First-principles data

Q: What does PBEsol give for Y2ScGaN4 (space group Cm)?
A: The computed Eg^dir is 1.248 eV.

Q: What does PBE0@PBE give for trigonal ordered In₀.₅Ga₀.₅S₀.₂₅Se₀.₇₅ (space group No. 156) (+2% biaxial strain parallel to (0001), zero out-of-plane strain)?
A: The computed Eg^dir is 1.135 eV.

Q: What does PBE0 give for La4MgOS6 (space group P63mc)?
A: The computed Eg^dir is 4.654 eV.

Measurements on unstrained GeSe (Pnma) find a smallest direct gap of 1.15 eV (single crystal, room-temperature absorption).
Task: estimate the rev-vdW-DF2 result for orthorhombic GeSe (space group No. 62) (at the lattice parameters of GeS).
Answer: computed Eg^dir 0.356 eV